{"formula": "Fe3Sn2", "sg": "R-3m, No. 166", "case": "biaxial ε∥ = +3%, (0001) plane", "measured": "unstrained Fe3Sn2 (R-3m): net moment = 1.18 μB/atom (roughly, at 5 K)", "xc": "PBEsol", "net spin moment [μB/atom]": 1.21}
{"formula": "Zr2RuGe2", "sg": "P4/mbm, No. 127", "case": "uniaxially strained by +1% along [110]", "xc": "HSE06", "density of states N(E) averaged over approximately EF ± 0.2 eV [states/eV per atom]": 0.239, "strain-induced change in total energy [meV per atom]": 1.496, "longitudinal stress in uniaxial tension (+) or compression (−) [GPa]": 2.768}
{"formula": "lanthanum lutetium oxide", "sg": "R-3c, No. 167", "xc": "r2SCAN", "mh* (harmonic average over directions) [mₑ]": 0.974}
{"formula": "H2TaNbO6", "sg": "R3, No. 146", "xc": "PBEsol", "me* [mₑ]": 0.62}
{"formula": "Ca2Ni3Ga", "sg": "R-3m, No. 166", "xc": "PBEsol", "B0 [GPa]": 94}
{"formula": "C8H6N2O2Se4", "sg": "P-1, No. 2", "case": "lattice fixed to that of C8H6N2O2S4", "xc": "rVV10", "me* [mₑ]": 0.43}
{"formula": "GeCO4", "sg": "I-4, No. 82", "xc": "mBJ", "median optical transition energy E_med [eV]": 14.74}
{"formula": "Zr5In2Cd", "sg": "I4/mmm, No. 139", "xc": "PBEsol", "density of states N(E) averaged over approximately EF ± 0.2 eV [states/eV per atom]": 0.791}
{"formula": "Rb2NaTa3S9", "sg": "P-3m1, No. 164", "xc": "SevenNet-0 (machine-learned potential)", "Hill-averaged shear modulus GH [GPa]": 30.98, "modulus of elasticity (Hill average) [GPa]": 81.20, "elastic constant C11 [GPa]": 116.2, "elastic constant C12 [GPa]": 44.68, "elastic constant C13 [GPa]": 54.23, "elastic constant C33 [GPa]": 103.8}
{"formula": "HfWSe4", "sg": "P2/m, No. 10", "xc": "rVV10", "B0 [GPa]": 41}
{"formula": "WV2SnS8", "sg": "P2/m, No. 10", "xc": "HSE06+D3(BJ)", "remark": "doubtful: the cell isn't fully relaxed", "calculated band gap [eV]": 0.00}
{"formula": "Bi4SeS2", "sg": "R-3m, No. 166", "xc": "mBEEF", "density of states N(E) averaged over approximately EF ± 0.2 eV [states/eV per atom]": 0.159}
{"formula": "Pb7SiC4", "sg": "P3m1, No. 156", "case": "pressure: 2 GPa", "xc": "HSE06", "density of states N(E) averaged over approximately EF ± 0.4 eV [states/eV per atom]": 0.255}
{"formula": "GeSi8C", "sg": "R3m", "xc": "PET-MAD-S 1.6 (machine-learned potential)", "elastic constant C44 [GPa]": 56.45, "Hill-averaged Poisson ratio": 0.246, "HV (empirical estimate) [GPa]": 8.901, "aggregate compressional wave velocity VP [km/s]": 7.912, "transverse sound velocity vt of the polycrystalline aggregate [km/s]": 4.590, "elastic Debye temperature θD [K]": 574.9}
{"formula": "Cd3SnTe3S", "sg": "Cm", "xc": "r2SCAN", "mh* (harmonic average over directions) [mₑ]": 0.588}
{"formula": "InGa3Al2N6", "sg": "R3, No. 146", "case": "biaxial ε∥ = -1%, (11-20) plane", "xc": "HSE06@PBE", "calculated direct band gap [eV]": 3.283}
{"formula": "Sr2Pd2Al", "sg": "Fdd2, No. 43", "xc": "PET-OMat-S (machine-learned potential)", "formation enthalpy [eV/atom]": -0.67}
{"formula": "Nb2NiPt", "sg": "P2/m", "case": "+0.75% biaxial strain in the (001) plane", "xc": "CHGNet 0.3.0 (machine-learned potential)", "strain-induced change in total energy [meV per atom]": 3.489, "average in-plane stress (tensile positive) [GPa]": 1.029}
{"formula": "Zn5HgSe3Te3", "sg": "P3m1", "case": "+6.75% shear strain between [11-20] and [1-100]", "xc": "B3LYP", "calculated direct band gap [eV]": 1.258}
{"formula": "LaMn2GeSi", "sg": "I4mm, No. 107", "case": "+1.5% biaxial (001) strain at constant perpendicular cell length", "xc": "PBEsol", "strain-induced change in total energy [meV per atom]": 6.262, "average in-plane stress (tensile positive) [GPa]": 3.985}
{"formula": "Sc2BiSbO8", "sg": "Cmmm, No. 65", "xc": "r2SCAN", "mean atomic volume [A^3/atom]": 12.4}
{"formula": "Zn2SnAs3", "sg": "Cm", "case": "Imm2 order", "xc": "MACE-MPA-0 (machine-learned potential)", "energy relative to the ordered Cc structure [meV per atom]": -0.454}
{"formula": "HgP2", "sg": "P63/mmc, No. 194", "xc": "HSE06+D3", "mean atomic volume [A^3/atom]": 22.6}
{"formula": "Ba2ZnSbBi", "sg": "Cmc21", "xc": "SG4", "remark": "doubtful: the gap is so narrow that the bands may be crossed or inverted", "calculated direct band gap [eV]": 0.029}
{"formula": "YCo2B2", "sg": "I4/mmm", "xc": "LDA", "calculated band gap [eV]": 0.00}
{"formula": "ZrScP4", "sg": "P6/mmm", "xc": "HSE06", "lowest Γ-point phonon frequency excluding acoustic modes (imaginary reported as negative) [cm-1]": 29.92}
{"formula": "Mn2Mo3Pt2Ni3", "sg": "P4/mmm, No. 123", "case": "lattice fixed to that of Mn2Fe3Pt2Ni3", "xc": "r2SCAN", "remark": "doubtful", "density of states N(E) averaged over approximately EF ± 0.2 eV [states/eV per atom]": 0.804, "spin polarisation near the Fermi level [%]": -17.23, "Hill-averaged shear modulus GH [GPa]": 100.9, "modulus of elasticity (Hill average) [GPa]": 271.4, "elastic constant C11 [GPa]": 437.1, "elastic constant C12 [GPa]": 149.7}
{"formula": "Y5Sn3N8", "sg": "R-3m, No. 166", "xc": "PET-MAD-S 1.6 (machine-learned potential)", "formation enthalpy [eV/atom]": -1.02}
{"formula": "HfPdNi2Si4", "sg": "Pm, No. 6", "xc": "PBEsol", "mean atomic volume [A^3/atom]": 13.6}
{"formula": "Ga7P4As3", "sg": "R3m", "xc": "MACE-MPA-0 (machine-learned potential)", "lowest Γ-point phonon frequency excluding acoustic modes (imaginary reported as negative) [cm-1]": 37.94}
{"formula": "EuHCl", "sg": "P4/nmm", "xc": "r2SCAN", "net spin moment [μB/atom]": 2.33}
{"formula": "ZrW3Si2", "sg": "Fmm2, No. 42", "xc": "PBEsol", "mean atomic volume [A^3/atom]": 15.3}